When CGe₂Si₅ (space group #160) is calculated with hybrid DFT (HSE06), the electronic density of states near the Fermi level (within about 0.2 eV) is 0.026 states/eV per atom.

We ran optB88-vdW on AlNiW₂ (space group #25) (lattice parameters set to W₂IrNi values) and found that its electronic density of states near the Fermi level (within about 0.2 eV) is 0.892 states/eV per atom and its Fermi-surface average of vF is 2.697 10⁵ m/s.

When As₄BeHgPb₂ (space group #121) (lattice parameters set to BeHgSn₂As₄ values) is calculated with DFT (PBEsol), the electronic density of states near the Fermi level (within about 0.2 eV) is 0.108 states/eV per atom.

When MgScSe₂ (space group #166) is calculated with hybrid DFT (HSE06), the electronic density of states near the Fermi level (within about 0.2 eV) is 0.400 states/eV per atom, the Fermi-surface average of vF is 4.934 10⁵ m/s, the arithmetic mean of the Voigt and Reuss shear moduli is 44.79 GPa, the Young's modulus (Voigt–Reuss–Hill average) is 112.0 GPa, the elastic constant C11 is 133.7 GPa and the elastic constant C12 is 45.20 GPa.

When CSiTi₂ (space group #26) is calculated with r2SCAN+D3(BJ), the electronic density of states near the Fermi level (within about 0.2 eV) is 0.217 states/eV per atom.

We ran MS-B86bl on TiCuZnGa (space group Pmmm) (on the lattice of TiAuZnGa) and found that its electronic density of states near the Fermi level (within about 0.2 eV) is 0.740 states/eV per atom and its Fermi-surface average of vF is 3.684 10⁵ m/s.

We ran hybrid DFT (HSE06) on CaCo₂P₂ (space group #139) and found that its electronic density of states near the Fermi level (within about 0.2 eV) is 0.280 states/eV per atom, its spin polarisation of the electronic states near the Fermi level is 9.87 % and its largest local spin magnetic moment μ_spin is 0.963 μ_B. When it is measured, the ordered moment is 0.35 μB (single crystal, for Co, 4.2 K, zero-field 59Co NMR).

When Au₂Nb₂V (space group #139) is calculated with optB88-vdW, the electronic density of states near the Fermi level (within about 0.2 eV) is 0.779 states/eV per atom.

When CsCl-type MnNi (under uniaxial strain of +1.6% in the [110] direction) is calculated with HSEsol, the electronic density of states near the Fermi level (within about 0.2 eV) is 0.130 states/eV per atom, the spin polarisation of the electronic states near the Fermi level is 100 %, the largest local spin magnetic moment μ_spin is 4.035 μ_B, the E(ε) − E(0) is 1.966 meV/atom and the longitudinal stress in uniaxial tension (+) or compression (−) is 3.598 GPa.

We ran OFR2 on FeAu3 (space group I4/mmm) and found that its electronic density of states near the Fermi level (within about 0.2 eV) is 0.710 states/eV per atom, its Fermi-surface average of vF is 4.195 10⁵ m/s, its spin polarisation of the electronic states near the Fermi level is -60.55 % and its largest local spin magnetic moment μ_spin is 3.134 μ_B. Experiment gives FeAu3 (alloy, Fm-3m) an ordered moment of 3 μB (for Fe, SQUID magnetometry).

When beta-MoB2 (space group R-3m) is calculated with LDA (VWN), the electronic density of states near the Fermi level (within about 0.2 eV) is 0.314 states/eV per atom.

We ran hybrid DFT (HSE06) on As₂BiIn₄N (space group #156) and found that its electronic density of states near the Fermi level (within about 0.2 eV) is 0.148 states/eV per atom.

We ran DFT (r2SCAN) on Al₇Ba₂Mg (space group #115) (lattice parameters set to Ba₂ZnAl₇ values) (remark: doubtful) and found that its electronic density of states near the Fermi level (within about 0.2 eV) is 0.256 states/eV per atom.

When Pd₃Ti₂ (space group #12) is calculated with DFT (PBEsol), the electronic density of states near the Fermi level (within about 0.2 eV) is 1.037 states/eV per atom, the isotropically averaged Drude plasma energy is 3.113 eV and the mean ρ0 × λ over crystal directions is 14.16 10⁻¹⁶ Ω m².

We ran WC on PtSc₃Zn₂ (space group #164) and found that its electronic density of states near the Fermi level (within about 0.2 eV) is 0.696 states/eV per atom.

We ran rev-vdW-DF2 on Nb₃S₅Se (space group #146) and found that its electronic density of states near the Fermi level (within about 0.2 eV) is 0.619 states/eV per atom.